Crystal & Space group & Case & observed & Method & Remark & Result \\
\hline
orthorhombic MgSiN2 & Pna21 & Co substituting for Si, 1 in 8 & undoped MgSiN2 (wurtzite-type superstructure, orthorhombic, Pna21): band gap 5.6 eV (powder, X-ray absorption and emission spectroscopy) & r2SCAN+rVV10 & doubtful & theoretical largest spacing between adjacent energy levels near the Fermi level 2.184 eV \\
Li8TeSe3O16 & P2 & - & - & RS-DDH & - & theoretical largest spacing between adjacent energy levels near the Fermi level 5.404 eV; theoretical E_gap (HOMO-LUMO) 5.404 eV \\
GdVO4 & I41/amd & P substituting for O, 1 in 24 & - & B3LYP & doubtful & theoretical largest spacing between adjacent energy levels near the Fermi level 1.808 eV \\
KAuCdSe2 & P-1 & point defect Sr_K, 1 out of 6 & - & HSE & - & theoretical largest spacing between adjacent energy levels near the Fermi level 1.940 eV; theoretical E_gap (HOMO-LUMO) 0.000 eV \\
β′-molybdic oxide & - & point defect Re_Mo (site 2 of 2), 1 out of 8 & undoped MoO3 (orthorhombic alpha-MoO3, Pnma): band gap 3.2 eV & SG4 & - & theoretical largest spacing between adjacent energy levels near the Fermi level 0.326 eV; theoretical E_gap (HOMO-LUMO) 0.000 eV \\
Ti3Si5C8 & Pm & neutral point defect V_Si (site 5 of 5), 32-atom supercell & - & HSE & doubtful: the cell, or its vacuum, may be too small for this result & theoretical largest spacing between adjacent energy levels near the Fermi level 1.308 eV; theoretical E_gap (HOMO-LUMO) 1.308 eV \\
ScZn3GaO6 & R3m & neutral point defect Ga_Zn (site 3 of 3), 33-atom supercell & - & HSE & doubtful: the k-mesh, or the interpolation on it, may be too coarse & theoretical largest spacing between adjacent energy levels near the Fermi level 2.598 eV \\
MgZn6O7 & I-4m2 & Fe substituting for Zn (site 3 of 3), 8.33% Fe & - & r²SCAN & doubtful: the moment doesn't fit the electron count, so bands are partly filled on this k-mesh & theoretical largest spacing between adjacent energy levels near the Fermi level 0.925 eV; theoretical E_gap (HOMO-LUMO) 0.000 eV \\
Li2ThTl2S4 & C2/m & neutral point defect S_Tl, 36-atom supercell & - & r²SCAN & - & theoretical largest spacing between adjacent energy levels near the Fermi level 2.270 eV; theoretical E_gap (HOMO-LUMO) 0.133 eV \\
ordered Mg0.25Cd0.5Zn0.25O & Cm & point defect In_Mg (site 1 of 2), 1 out of 4 & - & PBEsol+D3(BJ) & - & theoretical largest spacing between adjacent energy levels near the Fermi level 0.232 eV; theoretical E_gap (HOMO-LUMO) 0.000 eV \\
shcherbinaite (vanadia) & - & point defect Zr_V, 1 out of 8 & undoped V2O5 (Pmmn): band gap 2.17 eV & HSE & doubtful: it relaxed to a cell whose proportions differ from the given one's by over 8% & theoretical largest spacing between adjacent energy levels near the Fermi level 3.146 eV; theoretical E_gap (HOMO-LUMO) 3.146 eV; net spin magnetisation per cell 1 Bohr magnetons; largest atomic spin magnetic moment 0.843 Bohr magnetons \\
BeZn8Te9 & R3m & far pair & - & SCAN+rVV10 & - & theoretical largest spacing between adjacent energy levels near the Fermi level 1.720 eV; theoretical E_gap (HOMO-LUMO) 1.720 eV \\
ordered MoS1.5Se0.5 & Pmc21 & - & MoS1.5Se0.5 (alloy, P63/mmc): optical gap 1.79 eV (1 layer, photoluminescence) & PBE0 & - & theoretical largest spacing between adjacent energy levels near the Fermi level 2.122 eV; theoretical E_gap (HOMO-LUMO) 2.122 eV \\
copper iron selenide & P-42m & point defect Cd_Cu (6-fold site), 1 out of 8 & - & HSE & doubtful: a hybrid seldom loses a moment, so this one has probably kept a false state from its start & theoretical largest spacing between adjacent energy levels near the Fermi level 1.162 eV; theoretical E_gap (HOMO-LUMO) 0.000 eV; net spin magnetisation per cell 0.000 Bohr magnetons; largest atomic spin magnetic moment 3.633 Bohr magnetons \\
Be2Zn3SSe4 & I-4m2 & neutral point defect Se_i, 50-atom supercell & - & HSE & - & theoretical largest spacing between adjacent energy levels near the Fermi level 2.880 eV; theoretical E_gap (HOMO-LUMO) 2.880 eV \\
delafossite CuGaO2 & R-3m & - & band gap 2.55 eV (powder, optical absorption) & GGA-PBEsol & - & theoretical largest spacing between adjacent energy levels near the Fermi level 0.930 eV; theoretical E_gap (HOMO-LUMO) 0.930 eV \\